Q: What does HSE03 give for Hf4 S1 Se1 (space group P-6m2)?
A: The calculated E_gap is 0.0 eV.

Q: What does WC give for Cd2 Mg2 S1 Se3 (space group P3m1) (+2% equibiaxial strain in (11-20))?
A: The energy difference ΔE with respect to the unstrained lattice is 4.382 meV per atom and the ⟨σ∥⟩ (tension positive) is 1.451 GPa.

Q: What does TM give for C1 N1 Zr4 (space group Cmmm) (+2% equibiaxial strain in (010))?
A: The density of states within about 0.2 eV of the Fermi energy is 0.589 states/eV per atom and the ⟨σ∥⟩ (tension positive) is 6.782 GPa.

Task: estimate the PBEsol result for zinc oxide (space group P3m1) (remark: without LO-TO splitting).
Answer: highest optical phonon frequency at Γ 538 cm-1
As measured, ZnO (P63mc) has a highest zone-centre phonon of 551.7 cm⁻¹ (single crystal, 10 K, inelastic neutron scattering).

Task: estimate the TASK result for Ac1 Ag1 Pb2 Se4 (space group I4/mmm) (same cell size and shape as NaAcPb2Se4).
Answer: calculated lowest direct bandgap 1.642 eV

Q: What does r2SCAN give for BaCaMg (space group I4mm)?
A: The lowest Γ-point phonon frequency excluding acoustic modes (imaginary reported as negative) is 87.75 cm-1.

Task: estimate the rev-vdW-DF2 result for C4 O6 (space group P21/c).
Answer: calculated lowest direct bandgap 3.622 eV

Task: estimate the PBEsol result for N2 Ti1 Zr1 (space group P-6m2).
Answer: bulk modulus K 272 GPa